First-principles data

| crystal | symmetry | functional | remark | formation energy per atom [eV/atom] | lab value |
|---|---|---|---|---|---|
| AuNbHf2 | P4/mmm, No. 123 | PET-MAD-S 1.6 (machine-learned potential) | - | -0.30 | - |
| WV2Si6 | C222, No. 21 | r2SCAN-L | - | -0.29 | - |
| Be3Cd2STe4 | R3m, No. 160 | r2SCAN+rVV10 | doubtful: it includes the strain energy of another functional's geometry | -0.48 | - |
| ScAcK2Se4 | P2/m, No. 10 | GGA-PBEsol | - | -1.65 | - |
| AlB3N3As | Cm, No. 8 | AM05 | doubtful: it includes the strain energy of another functional's geometry | -0.48 | - |
| VPd2Cu | P4/mmm | vdW-DF3-opt1 | - | -0.20 | - |
| Ti2CaSrN4 | P4mm, No. 99 | SevenNet-l3i5 (machine-learned potential) | - | -1.43 | - |
| GaPt2Sc3 | P4/mmm, No. 123 | r²SCAN | - | -1.12 | - |
| Mo3V5 | Pmm2, No. 25 | HSE | - | -0.09 | - |
| NiNb | Cmcm, No. 63 | HSE | doubtful: it includes the strain energy of another functional's geometry | -0.08 | Nb6.5Ni6.5 (alloy, R-3m): formation enthalpy -293.8 kJ/mol (calorimetry) |
| half-Heusler NbCoSb | - | GGA-PBEsol | - | -0.26 | - |
| Ga2Pt2ScCa | P-3m1, No. 164 | r²SCAN | - | -1.06 | - |
| AlGa2N2P | P3m1, No. 156 | HSE | - | -0.48 | - |
| Ag4TiMg | Cmmm, No. 65 | rMS-RPBEl | doubtful: it includes the strain energy of another functional's geometry | -0.12 | - |
| Al2GaInP4 | P-42m, No. 111 | r²SCAN | - | -0.58 | - |
| Sn4S6TeSe | Pm | rVV10 | - | -0.39 | - |